HISS predicts that CoPt3Ni4 (Imm2) (under biaxial strain of +1% in the (100) plane) (remark: doubtful: the cells may be in different spin or electronic states, so their differences needn't come from the stated change) has a magnetization M of 0.81 μ_B/atom.
DFT (r2SCAN) gives Nb2Re2STe7 (P3m1) a mean density of states in a window of roughly ±0.4 eV centred on E_F of 0.474 states/eV per atom and a maximum site-projected spin moment of 0.798 μ_B.
GW (G0W0 from LDA) predicts that ordered In0.25Al0.75P (Amm2) (biaxially strained by +2% in the (100) plane, cell otherwise fixed) has a calculated bandgap of 2.01 eV.
PET-MAD-S 1.6+D3(BJ) (machine-learned potential) predicts that CO2 phase III (external pressure of 2 GPa) has an atomic volume of 12.4 A^3/atom. Experiment gives CO2 (Pa-3) at ambient pressure a volume of 14.82 Å³/atom (150 K, diffraction).
DFT (r2SCAN) gives ordered Mg1.5Zn0.5VO4 (R-3m) (uniaxial [0001] strain of -2.4%) an average lateral strain of 0.692 %.
hybrid DFT (HSE06) predicts that ordered In0.5Ga0.375Al0.125As (P-4m2) (+3% [110] uniaxial strain, lateral dimensions fixed) has a calculated bandgap of 0.63 eV.
AM05 gives CrNi5Cu2 (I4/mmm) a magnetization M of 0.18 μ_B/atom.
SevenNet-0 (machine-learned potential) predicts that Li2ZnSn (F-43m) has an atomic volume of 17.4 A^3/atom. Measurements on Li2ZnSn (Fm-3m) find a volume of 18.38 Å³/atom (diffraction).
hybrid DFT (HSE06) predicts that WMn4Al (F-43m) (remark: doubtful; without LO-TO splitting) has an ω_max(Γ) of 434 cm⁻¹.
PET-MAD-S 1.6 (machine-learned potential) gives Hf5Al2N3 (R-3m) a Hill-averaged shear modulus G_H of 117.8 GPa, a VRH Young's modulus of 283.8 GPa, an elastic stiffness c11 of 308.1 GPa, an elastic stiffness c12 of 72.55 GPa, an elastic stiffness c13 of 102.2 GPa and an elastic stiffness c33 of 269.5 GPa.
PET-OMAD-S (machine-learned potential) gives ScCuSSe (C2/m) a bulk modulus K of 68 GPa.
hybrid DFT (HSE06) predicts that ordered In0.75Al0.25P0.375As0.625 (R3m) (remark: doubtful: it includes the strain energy of another functional's geometry) has a formation energy per atom of -0.41 eV/atom.
DFT (PBEsol) predicts that Y5ZrZn6 (Immm) has a formation energy per atom of -0.32 eV/atom.
DFT (PBEsol) gives SiO2 (C2) a min. Si–1NN distance of 1.620 Å and a longest Si–neighbour distance in the first coordination sphere of 1.652 Å.
PBEsol+DMFT predicts that MnCoB2 (Pmc2_1) (external pressure of 6 GPa) has a calculated bandgap of 0.00 eV.
vdW-DF2 gives Sr2InAg4Ga3 (P-4m2) a mean density of states in a window of roughly ±0.2 eV centred on E_F of 0.493 states/eV per atom.